When vacancy-ordered double perovskite Rb₂PtCl₆ (Fm3̄m) (+0.5% biaxial strain in the (001) plane) is calculated with PBEsol, the energy relative to the unstrained structure is 0.094 meV/atom and the ⟨σ∥⟩ (tension positive) is 0.110 GPa.
When Cd₂CoPtN (P4/mmm) is calculated with r2SCAN, the mass per unit volume is 10.81 g/cm3, the ⟨dNN⟩ is 2.205 Å, the unit cell dimension a is 4.720 Å, the lattice parameter c is 3.399 Å and the ⟨d⟩ from the Cd site to its 2 NNs is 2.360 Å.
When PdRu₆ (R3̄m) is calculated with PBEsol, the E_form is 0.12 eV/atom.
When LaSc₆AlN₈ (C2/m) is calculated with HSE06, the computed band gap Eg is 0.43 eV.
We ran PET-OMat-S (machine-learned potential) on MgMn3Hg2Te6 (C2) (remark: without LO-TO splitting) and found that its highest phonon wavenumber at q = 0 (without LO–TO splitting) is 244 1/cm.
We ran SCAN+rVV10 on Co₃NiCu₂ (P4mm) (+1% biaxial strain in the (001) plane) and found that its mean density of states in a window of roughly ±0.2 eV centred on EF is 0.630 states/eV per atom, its spin polarisation in the vicinity of the Fermi level is -56.03 % and its maximum local spin moment is 1.898 μ_B.
When Na2Zn2AsP (P-4m2) is calculated with r2SCAN, the G_VRH is 13.74 GPa, the Hill-averaged Young's modulus is 37.90 GPa, the C11 is 75.95 GPa, the C12 is 54.94 GPa and the C13 is 26.13 GPa.
We ran PBEsol on NaLiRaSnSe₄ (I4̄) (-0.8% biaxial strain in the (001) plane) and found that its volume per atom is 28.2 Å³ per atom.
When MgLa₂CoC (P4/mmm) (at 8 GPa) is calculated with r2SCAN, the volumetric change is -8.675 %.
We ran LDA on C6H3Br3 (C2/c) and found that its hole conductivity effective mass (directional harmonic mean) is 1.795 m_e.
When NpF₃ (P6₃/mmc) is calculated with SevenNet-0 (machine-learned potential), the G_VRH is 18.18 GPa, the Hill-averaged Young's modulus is 51.81 GPa, the C11 is 132.1 GPa, the C12 is 121.5 GPa, the C13 is 68.35 GPa and the C33 is 258.7 GPa.
We ran PBEsol on ordered Si₀.₁₂₅Ge₀.₈₇₅ (P4̄m2) (at 1.5 GPa) (remark: doubtful: the gap is so narrow that the bands may be inverted) and found that its hole conductivity effective mass (directional harmonic mean) is 0.065 m_e.
We ran LDA on HfZr₂S₄Se₂ (P3̄m1) and found that its optical transition energy (median) is 2.740 eV.
We ran r2SCAN+D3(BJ) on C₂H₄N₂O₂ (P2₁/c) (at 3 GPa) and found that its volume per atom is 7.7 Å³ per atom. Experiment gives C2H4N2O2 (P21/c) at ambient pressure a volume of 8.97 Å³/atom (100 K, diffraction).
We ran PBEsol on Ti3MnFe2 (P4/mmm) and found that its E_form is -0.42 eV/atom.
We ran PBEsol on PdCo₂PtGe₂ (Amm2) (at 1.5 GPa) and found that its volume per atom is 13.3 Å³ per atom.
When LiBSe₂ (I4̄2d) is calculated with r2SCAN, the volume per atom is 17.7 Å³ per atom.
We ran r2SCAN+rVV10 on Ir₂Se₃ (R3̄m) and found that its mass per unit volume is 10.32 g/cm3, its ⟨dNN⟩ is 2.437 Å, its unit cell dimension a is 3.690 Å, its lattice parameter c is 50.86 Å and its ⟨d⟩ from the Ir site to its 6 NNs is 2.544 Å.
When B3N2As (R32) is calculated with GFN1-xTB (tight binding) (remark: doubtful: it relaxed to a cell whose proportions differ from the given one's by over 8%; without LO-TO splitting), the highest phonon wavenumber at q = 0 (without LO–TO splitting) is 1164 1/cm.
When Hg₃SnS₄ (Pm3̄m) is calculated with PET-MAD-S 1.6 (machine-learned potential) (remark: without LO-TO splitting), the highest phonon wavenumber at q = 0 (without LO–TO splitting) is 239 1/cm.
We ran PBEsol on AgNbO₃ (C2/m) (remark: doubtful) and found that its b lattice parameter is 8.378 Å.
When HfPdNiAl (P3̄m1) is calculated with rSCAN, the mean density of states in a window of roughly ±0.2 eV centred on EF is 0.519 states/eV per atom.
We ran r2SCAN on MnFePtNi (Imm2) (remark: doubtful: it relaxed to a cell whose proportions differ from the given one's by over 8%) and found that its mean density of states in a window of roughly ±0.4 eV centred on EF is 0.799 states/eV per atom, its G_VRH is 62.37 GPa, its Hill-averaged Young's modulus is 167.0 GPa, its maximum local spin moment is 3.870 μ_B, its Poisson's ratio νH in the Hill approximation is 0.339 and its polycrystalline P-wave velocity is 4.707 km s⁻¹.
When ordered Rb₁.₅K₀.₅CaPb (Pm) (+1.5% biaxial strain in the (100) plane) is calculated with PBEsol, the volume per atom is 50.2 Å³ per atom.
We ran r2SCAN on TlVF₈ (Amm2) and found that its E_form is -2.51 eV/atom.
When Sn₄S₂OSe₃Te₂ (Pm) (+2.4% biaxial strain in the (001) plane) is calculated with r2SCAN+rVV10 (remark: doubtful: two programs disagree under rev-vdW-DF2), the lattice parameter c is 12.24 Å.
When NbF₅ (P4/n) (at 1.5 GPa) is calculated with HSE06+D3, the volumetric change is -8.013 %.
When As2SSe2 (R-3m) (+1.2% uniaxial strain along [11-20]) is calculated with LAK (remark: doubtful), the hole conductivity effective mass (directional harmonic mean) is 0.713 m_e.
When Fe₂Co₅Ni₂Si (P4/mmm) is calculated with PBEsol+SOC, the computed band gap Eg is 0.00 eV.
When CrAlF₆ (Fm3̄m) is calculated with PBEsol, the total magnetic moment per atom is 0.38 μ_B/atom.
When Sc₅MnPd₄ (P4/mmm) (spins alternating (001) planes) is calculated with PBEsol, the mean density of states in a window of roughly ±0.4 eV centred on EF is 0.810 states/eV per atom.
When HfSiO₄ (Cmmm) (+1.2% biaxial strain in the (010) plane) is calculated with HSE06, the computed direct gap Eg,dir is 3.495 eV, the hole conductivity effective mass (directional harmonic mean) is 1.616 m_e, the energy relative to the unstrained structure is 6.924 meV/atom and the ⟨σ∥⟩ (tension positive) is 9.384 GPa.